## 1T-TaSe2 (P-3m1, trigonal)
r2SCAN+D3(BJ) results
cell volume per atom: 22.0 Å³ per atom
lab value: TaSe2 (P63/mmc): volume = 21.58 Å³/atom (diffraction)

## hexagonal CuCNSe (P63mc, hexagonal)
hybrid DFT (HSE06) results
cell volume per atom: 20.5 Å³ per atom

## monoclinic Al2SeSBrCl (Pm, monoclinic), (1,1) superlattice
r2SCAN+D3(BJ) results
cell volume per atom: 25.2 Å³ per atom

## tetragonal InAlAg2La (I4mm, tetragonal), (1,1) superlattice
DFT (r2SCAN) results
cell volume per atom: 23.0 Å³ per atom

## orthorhombic Rh3RuZr4 (Amm2, orthorhombic)
DFT (r2SCAN) results
cell volume per atom: 17.9 Å³ per atom

## Ti2Ta2GeSi (P4mm)
DFT (PBEsol) results
cell volume per atom: 15.6 Å³ per atom

## orthorhombic SnSb (Pmna, orthorhombic), (2,2) superlattice
DFT-LDA results
cell volume per atom: 27.1 Å³ per atom
lab value: SnSb (Fm-3m): volume = 28.79 Å³/atom (diffraction)

## tetragonal PdErAsP (P4/nmm, tetragonal)
DFT (r2SCAN) results
cell volume per atom: 18.4 Å³ per atom

## orthorhombic Al2Ga6SrBa (Pmn21, orthorhombic), (2,2) superlattice
DFT (PBEsol) results
cell volume per atom: 21.9 Å³ per atom

## orthorhombic Eu2Ca2As2O (Cmm2, orthorhombic), (2,2) superlattice
hybrid DFT (HSE06) results
cell volume per atom: 24.7 Å³ per atom

## La2TaNbO8 (Cm), 2 + 2 superlattice
DFT (PBEsol) results
cell volume per atom: 13.5 Å³ per atom

## hexagonal CoMnGe (P63/mmc, hexagonal)
DFT-LDA results
cell volume per atom: 11.3 Å³ per atom

## monoclinic InAgAuCu (P21/m, monoclinic), (2,2) superlattice
PET-OMAD-S (machine-learned potential) results
cell volume per atom: 16.5 Å³ per atom

## trigonal Co2Ru2MoNb (P-3m1, trigonal), (2,2) superlattice
DFT (PBEsol) results
cell volume per atom: 13.1 Å³ per atom

## tetragonal Pd2CaGeSi (I4mm, tetragonal)
MACE-MPA-0 (machine-learned potential) results
cell volume per atom: 18.3 Å³ per atom

## Ir3Co (I4/mmm)
DFT (PBEsol) results
cell volume per atom: 13.2 Å³ per atom

## Ti2TaMoCu2 (P4mm), 1 + 1 superlattice
SevenNet-l3i5 (machine-learned potential) results
cell volume per atom: 15.4 Å³ per atom

## trigonal IrTeF (P3m1, trigonal)
HSE06+D3 results
cell volume per atom: 18.9 Å³ per atom

## cubic NbAlO4 (Fd-3m, cubic)
DFT (PBEsol) results
cell volume per atom: 12.2 Å³ per atom

## tetragonal ordered ZnS0.5Te0.5 (I-42d, tetragonal)
Stillinger-Weber (force field) results
cell volume per atom: 24.2 Å³ per atom

## CuIn2AsS2 (I-4m2)
DFT-LDA results
cell volume per atom: 22.8 Å³ per atom

## tetragonal Co2NiFeZr8 (P422, tetragonal), (1,1) superlattice
MACE-MPA-0 (machine-learned potential) results
cell volume per atom: 18.6 Å³ per atom

## AlInB4 (Pmma), 2 + 2 superlattice
hybrid DFT (HSE06) results
cell volume per atom: 10.0 Å³ per atom

## tetragonal InAlAu2Hf4 (P4/nmm, tetragonal), (2,2) superlattice
DFT (r2SCAN) results
cell volume per atom: 19.3 Å³ per atom